First-principles data

[r2SCAN meta-GGA] ClILa₂O₂ (P4mm, #99): average volume per atom = 23.3 A^3/atom
[r2SCAN+rVV10] C₁₄H₁₇Cl₃CuN₂O₂ (P1̄, #2): average volume per atom = 10.6 A^3/atom
[r2SCAN meta-GGA] Ru₃V₄W (Pmmm, #47): average volume per atom = 13.6 A^3/atom
[r2SCAN meta-GGA] Nb₃V₂W₄ (P3̄m1, #164): average volume per atom = 15.9 A^3/atom
[r2SCAN meta-GGA] CuHfScSe₄ (Imma, #74): average volume per atom = 23.1 A^3/atom
[r2SCAN meta-GGA] Ga₈IrPd₂ (C2/m, #12): average volume per atom = 16.4 A^3/atom
[r2SCAN meta-GGA] Fe2Ni3Pt2 (C2/m): average volume per atom = 12.5 A^3/atom
[r2SCAN+rVV10] C₁₈H₁₈N₄O₁₀S₂ (P1̄, #2): average volume per atom = 9.5 A^3/atom
[r2SCAN+rVV10] CdCsH (Cmcm, #63): average volume per atom = 28.7 A^3/atom
[r2SCAN+rVV10] K₁₀Po₄Se (I4/m, #87): average volume per atom = 45.2 A^3/atom
[r2SCAN meta-GGA] BaCa₂Zn₆ (P6/mmm, #191): average volume per atom = 23.8 A^3/atom
[r2SCAN meta-GGA] Ba₂CaMg₁₆ (R3m, #160): average volume per atom = 27.5 A^3/atom
[r2SCAN+rVV10] I₆Li₂Te (R3̄, #148): average volume per atom = 34.8 A^3/atom
[r2SCAN meta-GGA] Ag₄AuPd (C2/m, #12): average volume per atom = 16.9 A^3/atom
[r2SCAN meta-GGA] HfNiPt2 (P4/mmm): average volume per atom = 15.0 A^3/atom
[r2SCAN+rVV10] C₁₃H₁₀ClNO (P2₁, #4): average volume per atom = 10.4 A^3/atom
[r2SCAN meta-GGA] Ag₃RuY₁₀ (P6₃/mmc, #194): average volume per atom = 27.1 A^3/atom
[r2SCAN meta-GGA] Sr3Ni2Ge3 (Cmcm): average volume per atom = 23.1 A^3/atom
[r2SCAN+rVV10] HgK₂S₂ (Pbcm, #57): average volume per atom = 29.7 A^3/atom
[r2SCAN+rVV10] Ag₂AlSbSe₄ (P1, #1): average volume per atom = 25.4 A^3/atom
[r2SCAN+rVV10] C₂H₆N₂S (P1̄, #2): average volume per atom = 9.6 A^3/atom; vs observed: volume = 10.06 Å³/atom (100 K, diffraction)
[r2SCAN meta-GGA] SiYZn (P6₃/mmc, #194): average volume per atom = 19.5 A^3/atom
[r2SCAN+rVV10] AlAu₂BaSe₄ (I222, #23): average volume per atom = 25.7 A^3/atom
[r2SCAN meta-GGA] NbMoRhIr (Pmmm): average volume per atom = 15.1 A^3/atom
[r2SCAN meta-GGA] GeMnTb (Pnma, #62): average volume per atom = 20.1 A^3/atom
[r2SCAN meta-GGA] Mg₅Zr (P1̄, #2): average volume per atom = 22.3 A^3/atom
[r2SCAN meta-GGA] CFe₂Pr₂Si₂ (C2/m, #12): average volume per atom = 17.6 A^3/atom
[r2SCAN meta-GGA] InMoO₆Sb (P4₂nm, #102): average volume per atom = 12.0 A^3/atom
[r2SCAN meta-GGA] Mg5Rh4Pd (P4/mmm): average volume per atom = 14.9 A^3/atom
[r2SCAN+rVV10] C₁₂H₇F₄I₂NO (P1̄, #2): average volume per atom = 12.6 A^3/atom
[r2SCAN meta-GGA] CuPd₂Pt₉ (P4/mmm, #123): average volume per atom = 14.9 A^3/atom
[r2SCAN meta-GGA] BaMgAuAl2 (Imm2): average volume per atom = 24.4 A^3/atom